r2SCAN run on HfN2Sr (P4/nmm) finished: density ρ = 7.330 g cm⁻³, average nearest-neighbor distance ⟨dNN⟩ = 2.165 angstrom, length of lattice vector a = 4.027 angstrom, unit-cell edge length c = 8.217 angstrom, ⟨d⟩ from the Sr site to its 5 NNs = 2.789 angstrom
r2SCAN run on KLaO2 (P63/mmc) finished: density ρ = 4.670 g cm⁻³, average nearest-neighbor distance ⟨dNN⟩ = 2.563 angstrom, length of lattice vector a = 3.706 angstrom, unit-cell edge length c = 12.55 angstrom, ⟨d⟩ from the La site to its 6 NNs = 2.457 angstrom [measured: KLaO2 (α-NaFeO2 type, R-3m): density = 4.72 g/cm³ (X-ray density)]
r2SCAN run on Cd3HgSe4 (Cm) finished: density ρ = 6.100 g cm⁻³, average nearest-neighbor distance ⟨dNN⟩ = 2.658 angstrom, length of lattice vector a = 16.07 angstrom, b lattice parameter = 4.352 angstrom, unit-cell edge length c = 7.524 angstrom, ∠(a, c) of the conventional cell = 117.9 degrees
r2SCAN run on titanium orthosilicate (TiSiO4) (P2/c) finished: density ρ = 4.339 g cm⁻³, average nearest-neighbor distance ⟨dNN⟩ = 1.792 angstrom, length of lattice vector a = 4.357 angstrom, b lattice parameter = 5.235 angstrom, unit-cell edge length c = 4.699 angstrom, ∠(a, c) of the conventional cell = 92.33 degrees
r2SCAN run on NbPd2 (I4/mmm) finished: density ρ = 10.64 g cm⁻³, average nearest-neighbor distance ⟨dNN⟩ = 2.749 angstrom, length of lattice vector a = 3.366 angstrom, unit-cell edge length c = 8.418 angstrom, ⟨d⟩ from the Nb site to its 10 NNs = 2.766 angstrom
r2SCAN run on As6Ca3W2 (I4/mmm) finished: density ρ = 5.735 g cm⁻³, average nearest-neighbor distance ⟨dNN⟩ = 2.563 angstrom, length of lattice vector a = 4.644 angstrom, unit-cell edge length c = 25.18 angstrom, mean first-shell distance at the As site = 2.454 angstrom
r2SCAN run on Nb10GaGe (C2/m) finished: density ρ = 8.488 g cm⁻³, average nearest-neighbor distance ⟨dNN⟩ = 2.799 angstrom, length of lattice vector a = 8.876 angstrom, b lattice parameter = 6.899 angstrom, unit-cell edge length c = 7.201 angstrom, ∠(a, c) of the conventional cell = 108.1 degrees
r2SCAN run on vacancy-ordered double perovskite Cs2I6Pd finished: density ρ = 4.922 g cm⁻³, average nearest-neighbor distance ⟨dNN⟩ = 3.016 angstrom, length of lattice vector a = 11.52 angstrom, mean first-shell distance at the I site = 2.713 angstrom [measured: a = 11.332 Å (single crystal, single-crystal X-ray diffraction)]
r2SCAN run on Hf2WC3 (P-3m1) finished: density ρ = 13.70 g cm⁻³, average nearest-neighbor distance ⟨dNN⟩ = 2.254 angstrom, length of lattice vector a = 3.209 angstrom, unit-cell edge length c = 7.840 angstrom, ⟨d⟩ from the W site to its 6 NNs = 2.215 angstrom
HSE06 run on ordered BeSe0.25S0.75 (Amm2) finished: density ρ = 2.799 g cm⁻³, average nearest-neighbor distance ⟨dNN⟩ = 2.107 angstrom, length of lattice vector a = 3.500 angstrom, b lattice parameter = 8.393 angstrom, unit-cell edge length c = 8.532 angstrom, mean S–neighbor distance (4 nearest neighbors) = 2.115 angstrom
r2SCAN run on CaNa2Se4Si (I-42m) finished: density ρ = 3.709 g cm⁻³, average nearest-neighbor distance ⟨dNN⟩ = 2.548 angstrom, length of lattice vector a = 7.335 angstrom, unit-cell edge length c = 7.155 angstrom, ⟨d⟩ from the Ca site to its 4 NNs = 2.926 angstrom
r2SCAN run on ScPdNiGa (F-43m) finished: density ρ = 7.851 g cm⁻³, average nearest-neighbor distance ⟨dNN⟩ = 2.679 angstrom, length of lattice vector a = 6.186 angstrom, ⟨d⟩ from the Sc site to its 8 NNs = 2.679 angstrom
r2SCAN run on CaPb4S5 (Immm) finished: density ρ = 6.565 g cm⁻³, average nearest-neighbor distance ⟨dNN⟩ = 2.927 angstrom, length of lattice vector a = 4.179 angstrom, b lattice parameter = 5.928 angstrom, unit-cell edge length c = 21.02 angstrom, ⟨d⟩ from the Ca site to its 6 NNs = 2.900 angstrom
r2SCAN run on BrHNa2O (P21/m) finished: density ρ = 2.860 g cm⁻³, average nearest-neighbor distance ⟨dNN⟩ = 1.867 angstrom, length of lattice vector a = 6.224 angstrom, b lattice parameter = 3.746 angstrom, unit-cell edge length c = 7.467 angstrom, ∠(a, c) of the conventional cell = 107.6 degrees
r2SCAN run on B3 magnesium telluride, under uniaxial strain of -1.2% in the [110] direction finished: density ρ = 3.758 g cm⁻³, average nearest-neighbor distance ⟨dNN⟩ = 2.791 angstrom, shortest Te nearest-neighbour distance = 2.791 angstrom, d_max from Te to its first coordination shell = 2.796 angstrom, mean transverse strain ε_trans = 0.389 % [measured: unstrained MgTe (hexagonal, P63mc): density = 3.86 g/cm³]
r2SCAN run on Ag3GaLa (I4mm) finished: density ρ = 8.129 g cm⁻³, average nearest-neighbor distance ⟨dNN⟩ = 2.746 angstrom, length of lattice vector a = 4.296 angstrom, unit-cell edge length c = 11.78 angstrom, ⟨d⟩ from the La site to its 18 NNs = 3.566 angstrom